DFT results

La₂FeScO₆ (R3̄, no. 148) by PBE (remark: doubtful: the run may have ended in a false, metastable or unconverged electronic or spin state) → average volume per atom 12.3 Å3/atom
HfZr₃S₈ (P4/mmm, no. 123) by MACE-MPA-0 (machine-learned potential) → average volume per atom 20.4 Å3/atom
TiPdZn₂ (P4/mmm, no. 123) by SevenNet-0 (machine-learned potential) (remark: doubtful: it relaxed to a cell whose proportions differ from the given one's by over 8%) → average volume per atom 15.2 Å3/atom
Au (I4/mmm) by EAM (force field) → average volume per atom 16.9 Å3/atom; vs experimental value: Au (Fm-3m): volume = 16.96 Å³/atom (diffraction)
PtNi₃Ge₄ (Pm, no. 6) by PBEsol → average volume per atom 13.9 Å3/atom
Sb₂POCl (P4/nmm, no. 129) by SevenNet-0 (machine-learned potential) → average volume per atom 22.2 Å3/atom
C₂Ge₅Si₅ (P3m1, no. 156) by MACE-MPA-0 (machine-learned potential) → average volume per atom 18.0 Å3/atom
Hf2N (P42/mnm) by SevenNet-l3i5 (machine-learned potential) → average volume per atom 15.5 Å3/atom
HgSnSe₂ (R3̄m, no. 166) by LDA → average volume per atom 23.7 Å3/atom
BN (Fmm2), at 4 GPa by r2SCAN+rVV10 → average volume per atom 8.2 Å3/atom; vs experimental value: BN (F-43m) at ambient pressure: volume = 5.91 Å³/atom (diffraction)
Al₄P₂AsSb (Pmm2, no. 25), +2% uniaxial strain along [010] by LDA → average volume per atom 22.7 Å3/atom
monoclinic HfO₂ (P2₁/c, no. 14) by PBE → average volume per atom 11.8 Å3/atom; vs experimental value: volume = 11.53 Å³/atom (diffraction)
Cu3AgCl4 (P-43m) by PBEsol → average volume per atom 20.1 Å3/atom
A15 V₃Ge, -3% biaxial strain in the (001) plane by PBEsol → average volume per atom 12.6 Å3/atom; vs experimental value: unstrained V3Ge (Pm-3n): volume = 13.65 Å³/atom (diffraction)
Y3InN4 (R-3m) by PBEsol → average volume per atom 13.8 Å3/atom
Pb₂HfTiO₆ (P4/mmm, no. 123), at 10 GPa by PBE → average volume per atom 12.8 Å3/atom
GaPb2BiO6 (Fm-3m) by PBE → average volume per atom 13.9 Å3/atom
lonsdaleite (C) by revPBE → average volume per atom 5.8 Å3/atom; vs experimental value: volume = 5.66 Å³/atom (diffraction)
wurtzite GaAs (P6₃mc, no. 186) by PBE → average volume per atom 24.0 Å3/atom; vs experimental value: GaAs (F-43m): volume = 22.59 Å³/atom (diffraction)
CdHgIn₂Al₂O₈ (Pm, no. 6), -1.6% biaxial strain in the (001) plane by AM05 → average volume per atom 12.4 Å3/atom
NbW (Cmmm, no. 65) by PBE → average volume per atom 16.9 Å3/atom
Sr₂CaF₆ (Immm, no. 71), at 15 GPa by PBEsol → average volume per atom 13.0 Å3/atom
ZrTi₃NbN₅ (I4mm, no. 107) by PBEsol → average volume per atom 10.1 Å3/atom
TaSbO₅ (Cmmm, no. 65) by PBEsol → average volume per atom 18.8 Å3/atom